Crystal	Space group	System	measured	Theory	Computed band gap [eV]
K4ScCr2F12	Fdd2, No. 43	-	-	r2SCAN+U	1.68
CsMnScSe3	Cmcm, No. 63	-	-	HSE06	2.56
Mg2(BO3)F	Pnma	-	-	PBE0	7.26
SrHgCl4	I41/a, No. 88	-	-	HSE06	4.16
Ra2SnO4	I4/mmm, No. 139	-	-	HSE06	3.89
CrRhO3	R3c, No. 161	-	-	GGA-PBE	0.72
KCuSe	Pnma, No. 62	-	-	GGA-PBE	1.73
CsIn4Br5	I4	-	-	r2SCAN+rVV10	2.03
CaTh2Ti2N6	I4/mmm, No. 139	-	-	r²SCAN	0.93
cubic SrCl2	-	-	band gap = 7.5 eV	r2SCAN0	7.66
Sc3Rh3Sn2	P63/mcm, No. 193	ISPIN = 1	-	r²SCAN	0.00
LaLuSeS2	Cmc21, No. 36	-	-	HSE06	1.38
Li2SrSb2	P4/nmm, No. 129	-	-	HSE06	0.00
EuSi(PO4)2	C2/m	-	-	HSE06	3.87
Sc2SbAs	R-3m, No. 166	-	-	r2SCAN+rVV10	0.00
Li3PS4	I41, No. 80	-	-	r²SCAN	2.17
La2Ni12Zn2Al3	R32	-	-	r²SCAN	0.00
BaAl2Se4	P4/nbm	-	-	DD-RSH-CAM with spin-orbit coupling	4.43
LiMgP	P4/nmm, No. 129	-	LiMgP (F-43m): optical gap = 2.43 eV (taken as a direct gap, at an unstated temperature)	LAK	2.35
Cs2PdBr4	P4/mmm	-	-	HSE06	2.78
BaBiO2Cl	P4/mmm, No. 123	-	BaBiO2Cl (Cmcm): band gap = 3.71 eV (powder, UV-vis diffuse reflectance)	HSE06	2.21
Cs2AgAuC4	I4/mmm, No. 139	-	-	HSE06	3.18
Pd2VGa	I4/mmm, No. 139	-	-	r²SCAN	0.00
LiBO2	Pna21, No. 33	-	LiBO2 (P21/c): optical gap = 7.56 eV (vacuum-UV transmission cutoff)	evGW0	11.93